Calculated properties

[DFT (r2SCAN)] Zr4AsSeS4 [Cm]: heat of formation = -1.68 eV per atom
[r²SCAN+D3(BJ)] ScInN2 [C2/c], C substituting for N (next to 3 In and 3 Sc), 1 in 16 (remark: doubtful): total spin moment per cell = 0.996 μ_B
[DFT-PBEsol] HfMn2P2(1 0 0) [I4/mmm], 7.6 Å film: magnetization M = 0.34 μB/atom
[mTASK] CsRbPdS2 [Imm2], (010) surface, 11.0 Å film: E_vac − E_VBM = 3.51 eV
[r²SCAN+SOC] B11 TiAu, Mo_Ti, 1 in 16 (remark: doubtful: it includes the strain energy of another functional's geometry): ΔE_sub = 1.32 eV
[hybrid DFT (HSE06)] PtCuAl6 [Pmmm]: heat of formation = -0.33 eV per atom
[DFT (LDA)] Au2Ga2Sb [P63/mmc], (0001) surface, 12.8 Å film: work function Φ = 4.54 eV
[DFT-PBEsol] SiC [Amm2]: heat of formation = 0.16 eV per atom [lab value: SiC (β, cubic, F-43m): formation enthalpy = -65.3 kJ/mol (298 K)]
[DFT-PBEsol] Co3Ga2SnGe [C2/c] (remark: doubtful: it relaxed to a cell whose proportions differ from the given one's by over 8%): computed band gap Eg = 0.00 eV
[DFT-PBEsol] Ti5MnPt6(0 0 1) [Immm], 17.6 Å film: surface energy per unit area = 2.44 J m-2
[DFT (r2SCAN)] D019 WIr3, Sb_W, 16.7% Sb: average DOS within approximately ±0.4 eV of the Fermi level = 0.521 states/eV per atom
[hybrid DFT (HSE06)] YNiSi [I41md]: average DOS within approximately ±0.4 eV of the Fermi level = 0.500 states/eV per atom
[hybrid DFT (HSE06)] Fe8Ir [C2/m]: computed band gap Eg = 0.00 eV
[r²SCAN+D3(BJ)-ATM] delafossite silver indium oxide [R-3m], Y_In, 1 in 7: ΔE_sub = -4.67 eV
[HSE06+D3(BJ)] Bi2Sb4SeTe8 [C2/m], isolated sheet, 2 layers: computed band gap Eg = 0.77 eV
[DFT (r2SCAN)] BaCuAlSi2 [I-4m2], Sn_Si, 1 in 10: cell length a = 4.418 Å, lattice constant c = 10.43 Å, average distance from the dopant site to its 5 nearest neighbors = 2.774 Å, relative change in volume per atom = 2.656 %
[MACE-MPA-0 (machine-learned potential)] tantalum dioxide [P21/c]: volume per atom = 11.9 Å³ per atom [lab value: TaO2 (I41/a): volume = 11.31 Å³/atom (diffraction)]
[rev-vdW-DF2] Ta6Mo [R-3m]: average DOS within approximately ±0.4 eV of the Fermi level = 1.185 states/eV per atom
[DFT (r2SCAN)] Ga3Al2P5 [C2], (100) surface, 4.3 Å film: surface energy per unit area = 1.55 J m-2
[DFT-PBEsol] Au5Cu [Amm2], (010) surface, 7.1 Å film: surface energy per unit area = 1.26 J m-2
[MACE-MPA-0+D3(BJ) (machine-learned potential)] Al3Ga2NP4 [P1]: B0 = 106 GPa
[HSE12] La2ZnCd2Ga2 [Cm]: average DOS within approximately ±0.4 eV of the Fermi level = 0.425 states/eV per atom, ΔH_mix relative to La2Zn3Ga2 (C2/m) and La2Cd3Ga2 (C2/m) = -5.097 meV/atom
[DFT (r2SCAN)] Ru2Co2NiRh [Pmm2] (remark: doubtful: it includes the strain energy of another functional's geometry): ΔH_mix relative to RuCoNi (Pmm2) and RuCoRh (Pmm2) = -0.541 meV/atom
[DFT-PBEsol] MgB2C2 [Pnnm], neutral V_B, 60-atom cell, from the pure elements: defect formation enthalpy ΔHf = 4.71 eV
[DFT (r2SCAN)] Mg2AuAg [Fm-3m]: cell length a = 6.560 Å
[DFT (r2SCAN)] ordered Sn0.4Ge0.6 [I41], neutral Ge_i, 30-atom cell: maximum change in position of a host atom = 0.332 Å
[DFT (r2SCAN)] Ba2Ga3Sn5 [P-4m2]: average DOS within approximately ±0.4 eV of the Fermi level = 0.388 states/eV per atom
[hybrid DFT (HSE06)] Ga5AlAs3Sb3 [Pm], Ge substituting for Ga (site 3 of 5), 1 in 10: computed width of the largest electronic gap close to EF = 0.363 eV, computed electronic gap between occupied and empty levels = 0.000 eV
[v2-sregTM] IrRhZnSn, (110) film, about 9 Å thick, with Co for the outermost Ir: computed band gap Eg = 0.00 eV
[DFT (r2SCAN)] Ga6Al2N5P3 [Cm], Si_P (site 3 of 3), 1 in 6: cell length a = 12.90 Å, unit-cell parameter b = 3.355 Å, lattice constant c = 11.89 Å, average distance from the dopant site to its 4 nearest neighbors = 2.268 Å, relative change in volume per atom = 0.288 %
[DFT-PBEsol] LaCoC2 [Cc], (010) surface, 5.4 Å film: E_vac − E_VBM = 2.98 eV
[HISS] MoGeSi [P4/nmm], (100) surface, 3.4 Å film (remark: doubtful: it includes the strain energy of another functional's geometry): surface energy per unit area = 2.24 J m-2